Calculated properties

Formula	Symmetry	System	Functional	Remark	Result	measured
alpha-tin monosulfide	-	+2% equibiaxial strain in (100)	evGW0@r²SCAN	doubtful: the result may owe much to the strain of another method's geometry	calculated lowest direct bandgap 1.851 eV	unstrained SnS (orthorhombic, Pnma): smallest direct gap = 1.3 eV (approximate)
monoclinic LuTaSe4	P2/c, No. 13	uniaxial strain ε = -2% along [010]	HSE06	-	calculated lowest direct bandgap 1.256 eV; E(ε) − E(0) 1.954 meV/atom; σ_uniaxial (tensile > 0) -1.297 GPa	-
tetragonal CuCd2GaSe4	I-42m, No. 121	-	GW (G₀W₀@r²SCAN)	-	calculated lowest direct bandgap 0.803 eV	-
InAl7N5AsP2	Pm	+1% uniaxial strain along [010]	evGW@r²SCAN	-	calculated lowest direct bandgap 0.877 eV	-
orthorhombic InAl3P2SbAs	Amm2, No. 38	at 6 gigapascals	HSE06	-	calculated lowest direct bandgap 0.650 eV	-
rhombohedral cesium hexafluorobromate	R-3m, No. 166	-	r2SCAN	-	calculated lowest direct bandgap 4.255 eV	-
Mg2CdZn3Se6	P3m1	-	HISS	-	calculated lowest direct bandgap 2.727 eV	-
K4CdBi2	R-3m	-	WC	-	calculated lowest direct bandgap 0.536 eV	-
tetragonal Al2Se5	I4/m, No. 87	+2% axial strain along [100] at fixed cross-section	r²SCAN+D4	-	calculated lowest direct bandgap 2.037 eV	-
monoclinic NaC2Se2	C2/m, No. 12	-	PBEsol	-	calculated lowest direct bandgap 1.016 eV	-
monoclinic Li3H3N2	Pm, No. 6	-	N12	-	calculated lowest direct bandgap 2.170 eV	-
hexagonal diamond silicon	P6_3/mmc, No. 194	-0.75% equibiaxial strain in (0001)	HSE06	-	calculated lowest direct bandgap 1.862 eV	unstrained Si (Fd-3m): smallest direct gap = 3.4 eV (300 K)
chalcopyrite CuBSe2	I-42d	-	mBJ	-	calculated lowest direct bandgap 1.983 eV	-
orthorhombic MgCd3O4	Pmmm, No. 47	-	HSE06	-	calculated lowest direct bandgap 1.434 eV	-
orthorhombic FrLiMgTeSe	C222_1, No. 20	-	DSH	-	calculated lowest direct bandgap 4.082 eV	-
orthorhombic magnesium chromate	Cmcm, No. 63	-	DD-r²SCANH	-	calculated lowest direct bandgap 4.671 eV	-
magnesium metasilicate post-perovskite	Cmcm, No. 63	+1.12% [010]/[100] shear strain	HISS	-	calculated lowest direct bandgap 8.636 eV; E(ε) − E(0) 0.259 meV/atom; stress in shear 0.937 GPa	unstrained MgSiO3 (enstatite, Pbca): band gap = 8.8 eV (300 K, normal-incidence specular reflectance)
trigonal HgZn7S7Se	P3m1, No. 156	-	HSE06	-	calculated lowest direct bandgap 1.215 eV	-
monoclinic Na2TeSOF4	Cm, No. 8	-	HSE06	-	calculated lowest direct bandgap 3.527 eV; harmonic mean of the directional hole effective masses 3.298 m_0	-
monoclinic CsHSe	P2_1/m, No. 11	-	DD-RSH-CAM	-	calculated lowest direct bandgap 5.145 eV	-
trigonal ScTlSnBr6	P312, No. 149	-	r²SCAN+rVV10	-	calculated lowest direct bandgap 2.755 eV	-
Cs2SeN2	R-3m	-	DD-r²SCANH	-	calculated lowest direct bandgap 2.684 eV	-
In3AlN4	Cm	on the lattice of Ga3AlN4	SCAN0	doubtful	calculated lowest direct bandgap 1.598 eV	-
tetragonal Mg4SeTe3	I-42m, No. 121	-1.6% equibiaxial strain in (001)	HSE06	-	calculated lowest direct bandgap 3.104 eV	-
monoclinic Cu2In2S3Te	C2, No. 5	+2.4% [100]/[010] shear strain	M05-2X	-	calculated lowest direct bandgap 3.570 eV	-
GaAl7N8	Cmmm	+2% biaxial strain in the (001) plane	DD-RSH-CAM	-	calculated lowest direct bandgap 5.404 eV	-
trigonal BaAl2ZrO6	P-3m1, No. 164	lattice parameters set to PbAl2ZrO6 values	PBEsol	-	calculated lowest direct bandgap 2.239 eV	-
orthorhombic ZnMg3SeTe3	Pmm2, No. 25	-	HSE06	-	calculated lowest direct bandgap 2.503 eV	-
tetragonal AuInAt4	I-4, No. 82	lattice parameters set to AgInAt4 values	r2SCAN	-	calculated lowest direct bandgap 1.242 eV	-
hexagonal Cd2MgS3	P6_3mc, No. 186	-	HSE06	-	calculated lowest direct bandgap 2.713 eV	-
monoclinic tellurium dioxide	C2, No. 5	-3% equibiaxial strain in (100)	LDA	-	calculated lowest direct bandgap 3.137 eV	unstrained TeO2 (alpha-TeO2 (paratellurite), P41212): smallest direct gap = 3.79 eV (powder, diffuse reflectance spectroscopy)
trigonal Rb2AgRhH6	P-3m1, No. 164	-	HISS	-	calculated lowest direct bandgap 3.768 eV	-